DFT results

crystal  space group  case  theory  remark  result  expt.
GaN  -  +1% biaxial strain parallel to (0001)  LDA  -  electron effective mass 0.17 m_0  unstrained GaN (P63mc): electron mass = 0.22 m_e (300 K, experimental literature value)
K2SrSnCl6  P4/mmm  -  GGA-PBE  -  ρ_calc 2.313 g/cm³; mean nearest-neighbour distance 3.022 Å; unit-cell parameter a 5.627 Å; unit cell dimension c 11.27 Å; mean Sr-site bond distance (CN = 6) 2.828 Å  -
CoGe  F-43m  -  GGA-PBEsol  -  ρ_calc 6.255 g/cm³; mean nearest-neighbour distance 2.247 Å; unit-cell parameter a 5.189 Å; minimum pair distance r_min around Co sites 2.247 Å  CoGe (Ni3Sn4 type, C2/m): density = 8.24 g/cm³ (pycnometric)
ordered Mn3In0.5Ga0.5C  Fm-3m  treated as non-magnetic  GGA-PBEsol  -  unit-cell parameter a 7.574 Å; ρ_calc 8.226 g/cm³; mean nearest-neighbour distance 2.050 Å  -
KRbInNaCl6  F-43m  -  GGA-PBEsol  doubtful  harmonic mean of the directional hole effective masses 1.565 m_0  -
simple cubic Sb  -  -  PBE+D4  -  incompressibility 60 GPa  Sb (R-3m): bulk modulus = 38.3 GPa (measurement temperature between 1 and 300 K)
Hf3In2Ga3  P-6m2  -  GGA-PBE  -  formation energy per atom -0.25 eV per atom  -
Na2HCl  R-3m  +1% biaxial (10-10) strain at constant perpendicular cell length  r2SCAN+D3(BJ)  -  theoretical VBM–CBM gap 4.48 eV  -
ordered In0.5Al0.5As  Pmn2_1  -  HSE06@PBE  -  theoretical VBM–CBM gap 1.35 eV  -
CaPdO2  P4/mmm  -  LDA  -  theoretical VBM–CBM gap 0.00 eV  -
ScGaO3  R3c  -  GLLB-SC  doubtful  harmonic mean of the directional hole effective masses 1.532 m_0  -
CuNi3Sn2Bi  Cm  -  GGA-PBEsol  -  V/N 16.8 A^3/atom  -
Fe3Rh  Fm-3m  cell parameters taken from Fe3Al  WC  -  magnetic moment per atom 2.09 μB/atom  unstrained Fe0.75Rh0.25 (alloy): saturation moment per atom = 2.39 μB (0 K)
TaAl  R-3m  -  GGA-PBE  -  V/N 17.4 A^3/atom  -
ordered Sc0.5Al0.5N  P4/mmm  +0.8% biaxial strain parallel to (110)  LDA  -  V/N 9.8 A^3/atom  -
Cd3PBi  P3m1  P = 2 GPa  GGA-PBEsol  -  unit-cell parameter a 4.289 Å; unit cell dimension c 7.396 Å; ρ_calc 8.135 g/cm³; mean nearest-neighbour distance 2.750 Å; mean Bi-site bond distance (CN = 7) 3.035 Å  -